Computed values

C12H14Ru in P212121
functional: rVV10
volume per atom: 8 Å3/atom
measured: volume = 8.68 Å³/atom (100 K, diffraction)

Ir6 Mn1 Ti1 in P-6m2, hexagonal
functional: DFT (PBEsol)
volume per atom: 14 Å3/atom

Au1 Cu8 Pd5 in Amm2, orthorhombic, at a pressure of 5 GPa
functional: DFT (PBEsol)
volume per atom: 13 Å3/atom

Ni3In2 in P-3m1
functional: DFT (PBEsol)
volume per atom: 15 Å3/atom

C6H11F6N2P in P2_1/c, monoclinic, at a pressure of 2 GPa
functional: DFT-LDA
volume per atom: 8 Å3/atom
measured: C6H11F6N2P (P21/c) at ambient pressure: volume = 9.88 Å³/atom (173 K, diffraction)

Ga4 In1 P4 Sb1 in Imm2, orthorhombic, +1% (001) biaxial strain
functional: DFT (r2SCAN)
volume per atom: 23 Å3/atom

Al1 Co5 in Amm2, orthorhombic, spin-unpolarized
functional: DFT (PBEsol)
volume per atom: 10 Å3/atom

Cd3 Hg4 S1 Te6 in R3m, rhombohedral
functional: DFT (r2SCAN)
volume per atom: 34 Å3/atom

Ag1 K5 O2 Se1 in P4/mmm, tetragonal
functional: PET-OMat-S+D3(BJ) (machine-learned potential)
volume per atom: 28 Å3/atom

Ni1 Ta1 in Pm-3m, cubic
functional: DFT (r2SCAN)
volume per atom: 14 Å3/atom

Sr3In3Ge2NbO14 in P321
functional: DFT (PBEsol)
volume per atom: 15 Å3/atom

Mo3VS8 in Pmm2
functional: r²SCAN+rVV10
volume per atom: 18 Å3/atom

Mn3 Sn1 in Fm-3m, cubic, -4.5% strain applied along the [001] axis
functional: DFT (PBEsol)
remark: not the ground state; doubtful
volume per atom: 13 Å3/atom
measured: unstrained Mn3 Sn1 (P63/mmc): volume = 15.77 Å³/atom (diffraction)

Ba3Zn2Pb2Si2 in Cm
functional: hybrid DFT (HSE06)
volume per atom: 31 Å3/atom

Ga1 In2 Zr3 in P4/mmm, tetragonal, -1.5% strain applied along the [100] axis
functional: DFT (PBEsol)
volume per atom: 20 Å3/atom

YPdAl5 in P4/mmm, -0.5% uniaxial strain along [100]
functional: PET-OMAD-S (machine-learned potential)
volume per atom: 18 Å3/atom